{"compound": "C15 HfFe2", "space_group": "Fd-3m", "experimental value": "a = 7.02 Å", "method": "DFT-PBE", "crystal density [g cm⁻³]": 11.34, "mean nearest-neighbor separation [Å]": 2.609, "lattice parameter a [Å]": 6.979, "average bond length from Fe to its 6 closest atoms [Å]": 2.467}
{"compound": "hexagonal Ni7Sn4 intermetallic", "space_group": "P-6m2, No. 187", "method": "optB88-vdW", "electronic density of states near the Fermi level (within about 0.4 eV) [states/eV per atom]": 0.579}
{"compound": "CuAu-ordered InGaSb2", "space_group": "P-4m2, No. 115", "experimental value": "Ga0.5In0.5Sb (alloy, F-43m): band gap 0.34 eV", "method": "revPBE", "computed band gap Eg [eV]": 0.00}
{"compound": "trigonal AgCu2Au intermetallic", "space_group": "P3m1, No. 156", "method": "DFT-PBEsol", "lattice parameter a [Å]": 2.769, "lattice constant c [Å]": 8.755, "crystal density [g cm⁻³]": 12.34, "mean nearest-neighbor separation [Å]": 2.597, "average bond length from Au to its 12 closest atoms [Å]": 2.802}
{"compound": "Ta2MoWCN", "space_group": "P2/m", "system": "2 + 2 superlattice", "method": "PET-MAD-S 1.6 (machine-learned potential)", "mean atomic volume [A^3/atom]": 12.9}
{"compound": "monoclinic ZrWSn2S8 (zirconium tungsten tin sulfide)", "space_group": "C2/m, No. 12", "method": "PET-OMat-S (machine-learned potential)", "ΔHf [eV per atom]": -0.66}
{"compound": "trigonal CoZnOSe", "space_group": "P3m1, No. 156", "method": "DFT-PBEsol", "ΔHf [eV per atom]": -0.40}
{"compound": "InSe (indium selenide)", "system": "two-dimensional structure, bilayer, 180° twist, Se on top of Se", "method": "PBE+D3", "VBM depth below vacuum [eV]": 5.81}
{"compound": "CdInAlS4 (cadmium indium aluminum sulfide)", "system": "two-dimensional structure, bilayer, 180° twist, S on top of S", "method": "r2SCAN+rVV10", "remark": "doubtful", "VBM depth below vacuum [eV]": 5.26}
{"compound": "hexagonal Ti2MoWSe8 (titanium molybdenum tungsten selenide)", "space_group": "P-6m2, No. 187", "system": "SL with (m, n) = (1, 1)", "method": "r2SCAN+D3(BJ)", "electronic density of states near the Fermi level (within about 0.4 eV) [states/eV per atom]": 0.276}
{"compound": "trigonal HgZnS2 (mercury zinc sulfide)", "space_group": "P3m1, No. 156", "method": "PET-MAD-S 1.6+D3(BJ) (machine-learned potential)", "mean atomic volume [A^3/atom]": 22.3}
{"compound": "InGaSTe", "system": "two-dimensional structure", "method": "PBE+D3(BJ)", "ΔHf [eV per atom]": -0.37}
{"compound": "trigonal HgTe (mercury telluride)", "space_group": "P3221, No. 154", "experimental value": "HgTe (F-43m): volume 34.01 Å³/atom (diffraction)", "method": "DFT-PBE", "mean atomic volume [A^3/atom]": 33.7}
{"compound": "tetragonal RuIr intermetallic", "space_group": "P4/nmm, No. 129", "system": "SL with (m, n) = (2, 2)", "method": "DFT-PBE", "ρ0 × λ (∥ c) [10⁻¹⁶ Ω m²]": 5.004}
{"compound": "trigonal Re2Mo2S2Se5Te", "space_group": "P3m1, No. 156", "system": "SL with (m, n) = (2, 2)", "method": "DFT (LDA)", "electronic density of states near the Fermi level (within about 0.4 eV) [states/eV per atom]": 0.457}
{"compound": "rhombohedral Mg3Zn3S4Se2", "space_group": "R3, No. 146", "system": "SL with (m, n) = (1, 1)", "method": "GLLB-SC", "hole effective mass (harmonic mean over directions) [mₑ]": 0.463}